DFT results

Within PET-OMAD-S (machine-learned potential), V<sub>3</sub>WTi<sub>2</sub>C<sub>6</sub> (P-3m1, trigonal) (remark: without LO-TO splitting) is found to have a highest Γ-point phonon frequency of 718 cm^-1. Within DFT (LDA), PbSe (Pm-3m) (at 2 GPa) (remark: doubtful) is found to have an average DOS within approximately ±0.2 eV of the Fermi level of 0.532 states/eV per atom. Within rVV10, C<sub>16</sub>H<sub>16</sub>N<sub>2</sub>S<sub>4</sub> (P-1, triclinic) (remark: doubtful) is found to have a m<sub>e</sub>* of 4.74 m₀. Within hybrid DFT (HSE06), KNaMnCl<sub>6</sub> (P312, trigonal) is found to have a volume of 29.2 Å³/atom. K<sub>4</sub>WO<sub>5</sub> (I4, tetragonal) was studied in hybrid DFT (HSE06), where its theoretical band gap equals 4.77 eV. A15 niobium-germanium was studied in DFT-PBEsol (remark: doubtful: the average over energy may be far from the value at the Fermi level itself, and can even change the other way), where its average DOS within approximately ±0.2 eV of the Fermi level equals 1.408 states/eV per atom. Within PET-OMat-S (machine-learned potential), La<sub>2</sub>YScO<sub>6</sub> (P-6m2, hexagonal) is found to have a volume of 19.9 Å³/atom. Hg<sub>2</sub>ZnS<sub>3</sub> (P-3m1, trigonal) was studied in DFT-PBEsol, where its average DOS within approximately ±0.2 eV of the Fermi level equals 0.391 states/eV per atom. Ba<sub>3</sub>InO (Pm-3m, cubic) was studied in MACE-MPA-0 (machine-learned potential), where its E<sub>f</sub> equals -1.25 eV atom⁻¹. Within hybrid DFT (HSE06), KErS<sub>2</sub> (P6<sub>3</sub>/mmc, hexagonal) is found to have a harmonic mean of the directional hole effective masses of 0.625 m₀ and a maximum spin magnetic moment on a single atom of 2.998 Bohr magnetons. Ag<sub>6</sub>SeO<sub>6</sub> (R-3, rhombohedral) (+2% equibiaxial strain in (11-20)) was studied in hybrid DFT (HSE06), where its theoretical E<sub>g</sub>^dir equals 1.307 eV, its strain energy equals 1.987 meV per atom and its avg. in-plane stress (+ = tension) equals 1.268 GPa. AuSi4As2 (C2/m) was studied in hybrid DFT (HSE06), where its volume equals 19.1 Å³/atom. Experiment gives C6Al2Cl10N2S4 (P-1) at ambient pressure a volume of 22.63 Å³/atom (293 K, diffraction). Within r2SCAN+rVV10, C<sub>6</sub>Al<sub>2</sub>Cl<sub>10</sub>N<sub>2</sub>S<sub>4</sub> (P-1, triclinic) (at 6 GPa) is found to have a volume of 17.2 Å³/atom. MgCuZn2O4 (I-42m) (at 6 GPa) was studied in DFT (r2SCAN), where its average DOS within approximately ±0.2 eV of the Fermi level equals 0.579 states/eV per atom, its degree of spin polarisation around E<sub>F</sub> equals -99.90 % and its maximum spin magnetic moment on a single atom equals 0.602 Bohr magnetons. Within DFT (r2SCAN), PbLaBiZrO<sub>6</sub> (R3, rhombohedral) is found to have a theoretical band gap of 3.07 eV. Au<sub>2</sub>CdPbS<sub>3</sub>Te (Cm, monoclinic) was studied in DFT (r2SCAN), where its volume equals 27.2 Å³/atom. Within PET-OMAD-S (machine-learned potential), Mg<sub>5</sub>RhAg (P4/mmm, tetragonal) is found to have a volume of 19.4 Å³/atom. Within PET-OMat-S (machine-learned potential), Co3In2 (P-3m1) (remark: without LO-TO splitting) is found to have a highest Γ-point phonon frequency of 210 cm^-1. Within HSE06+D3(BJ), GaAlSb<sub>2</sub> (P6<sub>3</sub>mc, hexagonal) (remark: doubtful: it includes the strain energy of another functional's geometry) is found to have an E<sub>f</sub> of 0.09 eV atom⁻¹. Sn2Zn3Se2Te3 (C2/m) was studied in DFT (LDA) (remark: doubtful: it includes the strain energy of another functional's geometry), where its E<sub>f</sub> equals -0.24 eV atom⁻¹. CoCu (R-3m, rhombohedral) (at 10 GPa) was studied in WC, where its net spin moment equals 0.76 μ_B/atom. PbBrCl (Cmmm) was studied in rev-vdW-DF2, where its volume equals 36.8 Å³/atom. Within hybrid DFT (HSE06), B-type Sc2O3 (C2/m) (at 1.5 GPa) is found to have a longest Sc–neighbour distance in the first coordination sphere of 2.355 angstrom and a change in cell volume of -0.776 %. Within rev-vdW-DF2, Fe<sub>4</sub>MnGa<sub>5</sub> (P4/mmm, tetragonal) is found to have a net spin moment of 0.42 μ_B/atom. Within DFT (r2SCAN), SrMgO<sub>4</sub> (C2, monoclinic) is found to have a m<sub>e</sub>* of 1.48 m₀. Within DFT (LDA), γ-titanium aluminide (uniaxial strain ∥ [001]: -1%) is found to have an average DOS within approximately ±0.2 eV of the Fermi level of 0.906 states/eV per atom, an avg. Fermi velocity v<sub>F</sub> of 3.669 10⁵ m/s, a strain energy of 0.620 meV per atom and a longitudinal stress in uniaxial tension (+) or compression (−) of -1.050 GPa. Within CAM-B3LYP, Al<sub>6</sub>As<sub>5</sub>Sb (Pm, monoclinic) is found to have a theoretical band gap of 4.35 eV. Within rVV10, C<sub>4</sub>H<sub>12</sub>P<sub>10</sub>S<sub>8</sub> (P-1, triclinic) (at 2 GPa) is found to have a theoretical E<sub>g</sub>^dir of 0.598 eV. Measurements on unstrained Nb3Au2 (I4/mmm) find a = 3.38, c = 15.18 Å (diffraction). Within DFT (r2SCAN), Nb<sub>3</sub>Au<sub>2</sub> (I4/mmm, tetragonal) (uniaxial strain ∥ [001]: -1.5%) is found to have a unit-cell parameter a of 3.417 angstrom, a c-axis length of 15.06 angstrom, a mass per unit volume of 12.71 g/cc, a nearest-neighbor distance averaged over all atoms of 2.842 angstrom, a shortest center-to-vertex distance in the Au coordination polyhedron of 2.840 angstrom and a longest Au–neighbour distance in the first coordination sphere of 3.417 angstrom. Within vdW-DF2, Ni3O8 (R-3) is found to have a theoretical band gap of 0.00 eV. NbWMoSe<sub>6</sub> (Cm, monoclinic) (at 1 GPa) was studied in r2SCAN+D3(BJ), where its volume equals 20.4 Å³/atom. AgCrTeF<sub>2</sub> (P4/mmm, tetragonal) (uud state) was studied in DFT-PBEsol, where its average DOS within approximately ±0.4 eV of the Fermi level equals 0.315 states/eV per atom, its degree of spin polarisation around E<sub>F</sub> equals 15.54 % and its maximum spin magnetic moment on a single atom equals 3.194 Bohr magnetons.